First-principles data

Crystal; Symmetry; System; Theory; Remark; Result; observed
Sc3Ru2Cu; P4/mmm; (110) surface, 4.5 Å film; DFT (PBEsol); -; work function 3.89 eV; -
davemaoite (CaSiO3); Pm-3m, #221; Co substituting for Ca, with 25% cobalt; AM05; -; net spin moment of the cell 3 μB; -
NpPd3; Pm-3m; neutral Pd vacancy, 32-atom cell; DFT (r2SCAN); -; "density of states within about 0.4 eV of the Fermi level 0.957 states/eV per atom; net spin moment of the cell 0.000 μB; largest spin moment on one atom 3.679 μB"; -
CoFCl; P21/m, #11; sheet, thickness of 2 layers; PBEsol+SOC; -; magnetic moment 1.00 μB per atom; -
CsLiTeBr6; P312, #149; -; BLYP+D3(BJ); doubtful; hole mass (harmonic mean over directions) 3.993 m_e; -
Hf4GaGeC2; P-6m2, #187; Cl substituting for C, site fraction 1/8; r²SCAN+SOC; doubtful: it includes the strain energy of another functional's geometry; substitution energy 2.61 eV; -
tetragonal spinel GeCu2O4; -; Cl substituting for O, site fraction 1/16; r²SCAN+rVV10; doubtful; "net spin moment of the cell 0.020 μB; largest spin moment on one atom 0.642 μB"; -
BaAu2GaAl intermetallic; I-4m2, #119; (100) surface, film thickness 8.9 Å; DFT (PBEsol); -; surface energy 0.91 J/m²; -
La5RuSn2; Pbam; (010) surface, 18.7 Å film; HSE12s; doubtful: it includes the strain energy of another functional's geometry; surface energy 0.85 J/m²; -
Sc2SbS; Pnma, #62; (001) surface, film thickness 13.1 Å; DFT (r2SCAN); -; surface energy 1.47 J/m²; -
Zr2Sn intermetallic; I4/mcm, #140; (101) surface, film thickness 4.4 Å; optB88-vdW; -; density of states within about 0.2 eV of the Fermi level 1.305 states/eV per atom; -
lanthanum zirconium oxide La4Zr3O12; R-3, #148; Cl substituting for O (4-fold site), site fraction 1/24; DFT (r2SCAN); doubtful; substitution energy 3.84 eV; -
palladium platinum germanide PdPtGe; P4/nmm, #129; (100) surface, film thickness 5.7 Å; PET-OMAD-S (machine-learned potential); -; surface energy 1.43 J/m²; -
Zr2PtPdGa2 intermetallic; P-6m2, #187; (11-20) surface, film thickness 6.7 Å; optPBE-vdW; -; work function 4.65 eV; -
Li2O; P42/mnm; -; rigid-ion Morse (force field); -; volume 10.0 Å³ per atom; Li2O (Fm-3m): volume 8.19 Å³/atom (diffraction)
ordered MoSe1.5Te0.5; R3m, #160; neutral vacant Te site, 24-atom cell, chemical potentials of the pure elements; rev-vdW-DF2; -; formation energy 2.14 eV; -
La2AgCu intermetallic; P4/mmm, #123; (110) surface, film thickness 5.2 Å; hybrid DFT (HSE06); doubtful: it includes the strain energy of another functional's geometry; surface energy 0.81 J/m²; -
Ti2C; I41/amd; Ru substituting for Ti, 1 in 16; r²SCAN+SOC; -; density of states within about 0.4 eV of the Fermi level 0.646 states/eV per atom; -
MgLa2Pt3Zn4 intermetallic; P-4m2, #115; neutral native Zn interstitial, 30 atoms per supercell; SOGGA; -; density of states within about 0.4 eV of the Fermi level 0.515 states/eV per atom; -
LaMn2GeSi; I4mm, #107; Cr substituting for Mn, site fraction 1/10; hybrid DFT (HSE06); -; "density of states within about 0.4 eV of the Fermi level 0.264 states/eV per atom; spin polarisation near the Fermi level -23.98 %; net spin moment of the cell 41.57 μB; largest spin moment on one atom 4.260 μB"; -
Hf2Ge; I4/mcm; Be substituting for Ge, 1 in 8; r²SCAN+SOC; -; density of states within about 0.4 eV of the Fermi level 0.549 states/eV per atom; -
L21 MnCu2In; -; -; DFT (LDA); -; magnetic moment 0.90 μB per atom; saturation moment per atom 1 μB (moment per Mn)
Ti5Mo3 intermetallic; Pmm2, #25; Mn substituting for Ti (site 1 of 4), site fraction 1/20; hybrid DFT (HSE06); -; density of states within about 0.4 eV of the Fermi level 0.926 states/eV per atom; -
BaNiGa3 intermetallic; I4mm, #107; (100) surface, film thickness 8.8 Å; DFT (PBEsol); doubtful; density of states within about 0.2 eV of the Fermi level 0.587 states/eV per atom; -
PtPd6Ag intermetallic; P4/mmm, #123; -; DFT (PBEsol); -; "lattice constant a 3.898 Å; lattice constant c 7.804 Å"; -
CrMnAl2 intermetallic; P4mm, #99; (110) surface, film thickness 6.1 Å; vdW-DF; -; work function 4.38 eV; -
BiSeCl; Pnma, #62; -; MACE-MPA-0 (machine-learned potential); -; volume 30.5 Å³ per atom; -
Li2UN2; P-3m1; -; DFT (LDA); -; "density of states within about 0.2 eV of the Fermi level 0.940 states/eV per atom; spin polarisation near the Fermi level 37.48 %; largest spin moment on one atom 1.041 μB"; -
TaMnNi14 intermetallic; P4/mmm, #123; neutral N interstitial, 32 atoms per supercell; DFT (PBEsol); doubtful; largest spin moment on one atom 2.947 μB; -
Mn2Pt6Ni intermetallic; Fmmm, #69; -; PET-OMat-S (machine-learned potential); not the ground state; volume 14.6 Å³ per atom; -
Y2Pd4CuGa3 intermetallic; P-4m2, #115; neutral antisite Ga on the Cu sublattice, 40 atoms per supercell; hybrid DFT (HSE06); -; density of states within about 0.4 eV of the Fermi level 0.432 states/eV per atom; -
PtSn4 intermetallic; P4/nbm, #125; (101) surface, film thickness 8.5 Å; PET-OMAD-S (machine-learned potential); -; surface energy 0.67 J/m²; -